crystal  space group  case  functional  remark  result  measured
Al3Fe4  I4/mmm, No. 139  -  EAM (force field)  doubtful: it relaxed to a cell whose proportions differ from the given one's by over 8%; without LO-TO splitting  highest zone-center phonon frequency 299 cm⁻¹  -
Al4CoPt2  P4/mmm, No. 123  -  HSE06  -  density of states within about 0.2 eV of the Fermi level 0.221 states/eV per atom; spin polarisation near the Fermi level 22.47 %; shear modulus (Hill average) 71.68 GPa; Young's modulus (Hill average) 186.6 GPa; elastic constant C11 277.5 GPa; elastic constant C12 70.75 GPa  -
PtPbO4  I4_1md, No. 109  -  MACE-MPA-0 (machine-learned potential)  -  volume 13.1 Å³ per atom  -
SnAlNb4  I422, No. 97  -  PBEsol  -  formation energy -0.05 eV per atom  -
PtGaV6  Pm-3, No. 200  -  MACE-MPA-0 (machine-learned potential)  -  volume 13.8 Å³ per atom  -
Ga2Ru2Sr  I4/mmm, No. 139  -  LDA  -  density of states within about 0.2 eV of the Fermi level 0.974 states/eV per atom  -
Al5Cu6Ta  Cmmm, No. 65  (001) in-plane biaxial strain of +2.4%  LDA (VWN)  -  density of states within about 0.4 eV of the Fermi level 0.410 states/eV per atom  -
AlCuCoRu  P4mm, No. 99  under +4.5% shear between [001] and [110]  MVS  -  density of states within about 0.2 eV of the Fermi level 0.852 states/eV per atom; mean Fermi velocity 3.126 10⁵ m/s; spin polarisation near the Fermi level -69.78 %; largest spin moment on one atom 1.462 μB  -
C8H18N2Te4  C2/m, No. 12  (100) in-plane biaxial strain of +1.5%  r²SCAN+D3(BJ)  -  mean electron effective mass 1.26 electron masses  -
PbGe3S2Te2  R-3m  -  WC  doubtful: it includes the strain energy of another functional's geometry  formation energy -0.32 eV per atom  -
ordered Mg1.5Zn0.5PbS2Se  P1, No. 1  (001) in-plane biaxial strain of -0.75%  r2SCAN  -  volume 26.2 Å³ per atom  -
Pd2ZrMg  I4mm, No. 107  -  r²SCAN-L  doubtful: it includes the strain energy of another functional's geometry  energy relative to the P4/mmm order 3.183 meV/atom  -
Pb3Sn2Se5  I4/mmm  +1% biaxial strain in the (001) plane  vdW-DF2  -  energy relative to the unstrained cell 1.970 meV/atom; mean in-plane stress, positive in tension 0.981 GPa  -
Cd2GeSiN4  I-42m  -  LDA  -  hole mass (harmonic mean over directions) 1.314 m_e  -
CTe2  P4_2/mnm, No. 136  P = 2 GPa  mTASK  -  calculated smallest direct gap 1.006 eV  -
As3Al5N7P  P3m1  on the lattice of In3Al5N7P  r2SCAN  -  mean distance to the nearest neighbour 1.970 Å; mean distance from the As site to its first shell of neighbours 2.174 Å  -
C21H12OS2  P2/c  -  rVV10  -  volume 10.3 Å³ per atom  volume 10.89 Å³/atom (293 K, diffraction)
FeIrAs  P-62m  on the lattice of FeCoAs  LDA  -  net magnetic moment 0.67 μB per atom  -
Al6BAs7  R3m, No. 160  +2.25% biaxial strain in (0001), no Poisson relaxation  r2SCAN  -  mean electron effective mass 0.10 electron masses  -
Fe7Ni  Pmmm  -  LDA  -  density of states within about 0.2 eV of the Fermi level 1.154 states/eV per atom; spin polarisation near the Fermi level -19.79 %; largest spin moment on one atom 2.627 μB  -
HgTi  P4/nmm, No. 129  -  PET-OMat-S (machine-learned potential)  -  formation energy 0.00 eV per atom  -
BeLiP  P6_3/mmc, No. 194  -  PBEsol  -  volume 13.6 Å³ per atom  BeLiP (P4/nmm): volume 13.15 Å³/atom (diffraction)
Pd7Ta  I4/mmm, No. 139  (110) in-plane biaxial strain of +3%  PBEsol  -  density of states within about 0.2 eV of the Fermi level 0.504 states/eV per atom; energy relative to the unstrained cell 29.33 meV/atom; mean in-plane stress, positive in tension 10.32 GPa  -
TiPrGe  P4/nmm, No. 129  -  r²SCAN+SOC  doubtful  net magnetic moment 1.30 μB per atom  -
AlPt4Fe3  Pmmm, No. 47  -  PET-OMat-S (machine-learned potential)  -  formation energy -0.42 eV per atom  -
Pd4AuSb  R-3m, No. 166  -  HSE06  -  formation energy -0.21 eV per atom  -
ordered Sc0.125In0.75Ga0.125N  P3m1, No. 156  -  mBEEF  -  mean electron effective mass 0.10 electron masses  -
Sb3N5  C2/c  -  PET-MAD-S 1.6 (machine-learned potential)  without LO-TO splitting  highest zone-center phonon frequency 1113 cm⁻¹  -
ZnCuAgGeTe4  I-4, No. 82  -  PET-OMAD-S (machine-learned potential)  -  volume 28.3 Å³ per atom  -
C8H7BrO2  P-1, No. 2  P = 2 GPa  rVV10  doubtful: the cell isn't fully relaxed  calculated band gap 2.02 eV  -
TiAlLiSe4  I-4, No. 82  -  CAM-B3LYP  -  calculated smallest direct gap 5.510 eV; median energy of the optical transitions 9.140 eV  -
W3C  Pnma, No. 62  using the Cr3C cell parameters  r2SCAN  -  elastic Debye temperature 593.7 K  -